CdHgS2 (space group Pmm2) / PET-OMat-S (machine-learned potential) / cell volume per atom: 27 Å³/atom
β-GaN / PBE+D3(BJ) / cell volume per atom: 12 Å³/atom; vs measured: GaN (P63mc): volume = 11.52 Å³/atom (diffraction)
NbPbSr2O6 (space group P4mm) / PBE / cell volume per atom: 16 Å³/atom
BiTe (space group R-3m) / GFN1-xTB (tight binding) (remark: doubtful: it relaxed to a cell whose proportions differ from the given one's by over 8%) / cell volume per atom: 29 Å³/atom; vs measured: BiTe (P-3m1): volume = 33.94 Å³/atom (diffraction)
Be3Pb3S2Se4 (space group P4mm) / r2SCAN / cell volume per atom: 23 Å³/atom
B4 ZnO / LDA / cell volume per atom: 11 Å³/atom; vs measured: volume = 11.90 Å³/atom (293 K, diffraction)
Mn2OS (space group P-6m2), P = 10 GPa / PBEsol / cell volume per atom: 10 Å³/atom
Cd4S2SeTe (space group Pm), P = 2 GPa / PBE+D3(BJ) / cell volume per atom: 27 Å³/atom
V2SeS (space group P-6m2) / PBE / cell volume per atom: 15 Å³/atom
Ag2CdTl (space group Pmm2), -1% uniaxial strain along [100] / PET-MAD-S 1.6 (machine-learned potential) / cell volume per atom: 21 Å³/atom
SnSi7 (space group R3), P = 6 GPa / PBEsol / cell volume per atom: 18 Å³/atom
SnFe4Si3 (space group R3) / PBE / cell volume per atom: 13 Å³/atom
GaNaK2As2 (space group Ibam) / PET-OMat-S (machine-learned potential) / cell volume per atom: 28 Å³/atom; vs measured: volume = 27.31 Å³/atom (diffraction)
Co4SiGe3 (space group R3) / PBE / cell volume per atom: 12 Å³/atom
CdMgGeSiO6 (space group R3), +3% biaxial strain parallel to (0001) / PBEsol / cell volume per atom: 11 Å³/atom
CdTi2Si (space group Pmmm) / r2SCAN / cell volume per atom: 16 Å³/atom
cubic perovskite HgCsF3 / PBE / cell volume per atom: 20 Å³/atom; vs measured: volume = 19.09 Å³/atom (diffraction)
InGaS2 (space group I222) / PET-MAD-S 1.6 (machine-learned potential) / cell volume per atom: 23 Å³/atom
NaAgSe (space group P4/nmm) / MACE-MPA-0 (machine-learned potential) / cell volume per atom: 22 Å³/atom
Al2Ga3InN6 (space group P3m1), -1.2% biaxial strain parallel to (0001) / PBE / cell volume per atom: 12 Å³/atom
GaAl3O6 (space group R3) / MACE-MPA-0 (machine-learned potential) / cell volume per atom: 9 Å³/atom
Bi (space group P4/nmm), at 3 GPa / PBEsol / cell volume per atom: 31 Å³/atom; vs measured: Bi (R-3m) at ambient pressure: volume = 35.38 Å³/atom (diffraction)
Sn2PbBaO6 (space group P4/mmm) / MACE-MPA-0 (machine-learned potential) / cell volume per atom: 14 Å³/atom
Hf3Zr2N5 (space group C2/m), -1.6% uniaxial strain along [001] / SevenNet-0 (machine-learned potential) / cell volume per atom: 12 Å³/atom